Calculated properties

Task: estimate the DFT (r2SCAN) result for hexagonal Lu2PbC [#194].
Answer: electron-phonon resistivity at 300 K 39.4 μΩ-cm

Q: What does r2SCAN, of the electrons alone, at long wavelengths give for hexagonal CuSc3SiS7 [#173]?
A: The optical index n is 2.926 and the birefringence Δn is 0.070.

Q: What does DFT (r2SCAN) give for trigonal Rb2TlSn3F9 [#158]?
A: The formation energy is -2.52 eV/atom.

Task: estimate the r2SCAN+rVV10 result for cubic Na6HSe2Cl [#225].
Answer: formation energy -1.10 eV/atom

Task: estimate the DFT (r2SCAN) result for orthorhombic TlVO2F2 [#38] (remark: without LO-TO splitting).
Answer: highest phonon wavenumber at q = 0 (without LO–TO splitting) 889 cm^-1

Task: estimate the r2SCAN+rVV10 result for orthorhombic Na5SnSb4 [#65].
Answer: formation energy -0.37 eV/atom

Task: estimate the DFT (r2SCAN) result for hexagonal MoP (molybdenum phosphide) [#194].
Answer: computed E_gap 0.00 eV
As measured, MoP (P-6m2) has a band gap of 0 eV (a metal, no gap).

Q: What does r2SCAN+rVV10 give for monoclinic Hg2SnCl6 [#12]?
A: The total magnetic moment per atom is 0.00 μB per atom.

Q: What does DFT (r2SCAN) give for tetragonal Be2TiO4 [#122] (remark: without LO-TO splitting)?
A: The highest phonon wavenumber at q = 0 (without LO–TO splitting) is 790 cm^-1.

Q: What does PBEsol with the coupling to phonons give for BiPdS [P213]?
A: The Sommerfeld coefficient is 4.61 mJ/(mol K²).

Task: estimate the G0W0@r2SCAN (with r2SCAN's spin-orbit coupling added) result for cubic Sn6SiO8 [#216].
Answer: smallest direct bandgap in single-shot GW (G₀W₀) with spin–orbit effects 3.18 eV and computed energy difference between the lowest direct and fundamental quasiparticle gaps (G₀W₀ including spin–orbit coupling) 0.30 eV

Task: estimate the strained cells' levels (r2SCAN, without spin-orbit coupling) result for orthorhombic KTaN2 [#33] (temperature: 300, bands: hse06, carriers: holes, doping: 19).
Answer: deformation potential constant for holes 3.0 eV